Au$_3$Ta in Pmmn / DFT (LDA) / theoretical electronic band gap: 0.0 eV
In4As3 in R-3m, at 4 GPa / DFT-r2SCAN / unit-cell parameter a: 3.937 Å / lattice parameter c: 35.85 Å / theoretical density: 7.083 g cm⁻³ / mean NN distance: 2.777 Å / In-site bond distance averaged over the first neighbor shell: 2.788 Å
AlGaPd$_2$In$_4$ in P-6m2 / PET-OMat-S (machine-learned potential) / formation enthalpy: -0.2 eV/atom
PtPdCaGe$_2$ in I-4m2 / MACE-MPA-0 (machine-learned potential) / V/N: 19 A^3/atom
Sc3CoAg2 in P4/mmm / DFT-r2SCAN / theoretical electronic band gap: 0.0 eV
La$_4$GeAsSe$_2$ in Imma, Imma ordering, 46% unlike pairs / vdW-DF-cx / DOS near E$_F$ (about ±0.4 eV): 0.329 states/eV per atom
V$_2$HfSiC$_4$ in P3m1 / DFT-r2SCAN / theoretical density: 6.117 g cm⁻³ / mean NN distance: 1.938 Å / unit-cell parameter a: 3.318 Å / lattice parameter c: 10.15 Å / avg. NN distance at the V site (4 neighbors): 1.949 Å
stannite Cu2ZnGeSe4 in I-42m / DFT (LDA) / V/N: 21 A^3/atom [measured: volume = 21.73 Å³/atom (diffraction)]
W$_3$S$_2$Se$_4$ in P3m1, uniaxially strained by +1.5% along [11-20] / r2SCAN+rVV10 / V/N: 21 A^3/atom
YCa$_2$SrTe$_4$ in P2/m / DFT-HSE06 / V/N: 32 A^3/atom
Al$_4$GaY$_2$Si in Amm2, ε$_{biax}$ = +1.5% in the (001) plane / DFT-PBEsol / DOS near E$_F$ (about ±0.2 eV): 0.252 states/eV per atom / ⟨σ$_∥$⟩ (tension positive): 1.394 GPa
Ca2VO4 in I4/mmm / DFT-HSE06 / V/N: 12 A^3/atom